Within r2SCAN+rVV10, monoclinic Tl2MgF8 in #12 is found to have an energy of formation of -2.53 eV per atom.
MnZr2N3 in C2/m was studied in r²SCAN, where its energy of formation equals -1.49 eV per atom.
orthorhombic La11YIn8Ga12O48 in #22 was studied in r2SCANh, where its energy of formation equals -2.74 eV per atom.
monoclinic scandium arsenate (ScAsO4) in #13 was studied in HSE, where its energy of formation equals -2.27 eV per atom.
Within r2SCAN+rVV10, tetragonal Pb3GeTe4 in #123 is found to have an energy of formation of -0.33 eV per atom.
Within r²SCAN, monoclinic YNi9Si3 in #12 is found to have an energy of formation of -0.47 eV per atom.
monoclinic Ca3Y4S8 in #12 was studied in r²SCAN, where its energy of formation equals -2.39 eV per atom.
Within r²SCAN, tetragonal spinel cobalt manganite is found to have an energy of formation of -1.85 eV per atom.
Within HSE, Mg2ZnAs2 in P3m1 is found to have an energy of formation of -0.58 eV per atom.
trigonal In16Ge15OsTe48 in #157 was studied in r2SCAN+rVV10, where its energy of formation equals -0.24 eV per atom.
Within r2SCAN+rVV10, cubic La3SnO in #221 is found to have an energy of formation of -1.72 eV per atom.
Within r²SCAN, trigonal Li4MgHg in #164 is found to have an energy of formation of -0.20 eV per atom.
Within r²SCAN, triclinic Ag2Al13 in #2 is found to have an energy of formation of 0.03 eV per atom.
HfS2 in R-3m was studied in r2SCAN+rVV10, where its energy of formation equals -1.78 eV per atom.
Within r2SCAN+rVV10, tetragonal ThTiO4 in #141 is found to have an energy of formation of -3.76 eV per atom.
Ru2NbSi in Fm-3m was studied in r²SCAN, where its energy of formation equals -0.49 eV per atom.
When BaMnO4 (Pnma) is measured, the formation enthalpy is -282 kcal/mol. Within r2SCANh, barite-type barium manganate is found to have an energy of formation of -2.05 eV per atom.
Within r²SCAN, hexagonal ZrRhGa in #189 is found to have an energy of formation of -0.90 eV per atom.
trigonal SbTe2 in #164 was studied in r2SCAN+D4, where its energy of formation equals -0.04 eV per atom.
Within r²SCAN, Sc2Se3 in Fddd is found to have an energy of formation of -1.97 eV per atom.
In the lab, InAs (F-43m) shows a formation enthalpy of -13.9 kcal/mol, or -0.301 eV/atom (298 K, hot-zone calorimetry). Within r2SCANh, zinc-blende indium arsenide in #216 is found to have an energy of formation of -0.42 eV per atom.
Within r²SCAN, triclinic Bi4MgO8 in #2 is found to have an energy of formation of -1.38 eV per atom.
orthorhombic PrAgGa in #44 was studied in r²SCAN, where its energy of formation equals -0.55 eV per atom.
Within r²SCAN, LuCoAl in Amm2 is found to have an energy of formation of -0.39 eV per atom.
Bi24PtAs7S48 in P1 was studied in r2SCAN+rVV10, where its energy of formation equals -0.33 eV per atom.
PdGa7Rh8F48 in R-3 was studied in r²SCAN, where its energy of formation equals -2.24 eV per atom.
Within r2SCANh, monoclinic Zn4Ti5GeO16 in #8 is found to have an energy of formation of -2.63 eV per atom.
monoclinic La3Ir2O10 in #12 was studied in r²SCAN, where its energy of formation equals -2.32 eV per atom.
Bi3TeSe6 in P21/m was studied in r2SCAN+rVV10, where its energy of formation equals -0.26 eV per atom.
orthorhombic BiCuSe in #62 was studied in r2SCAN+rVV10, where its energy of formation equals -0.11 eV per atom.
As measured, SmGa2 (P6/mmm) has a formation enthalpy of -221.1 kJ/mol (high-temperature direct synthesis calorimetry). SmGa2 in P6/mmm was studied in r2SCAN+rVV10, where its energy of formation equals -0.82 eV per atom.
Within r2SCAN+rVV10, monoclinic BiAuW2O8 in #12 is found to have an energy of formation of -1.82 eV per atom.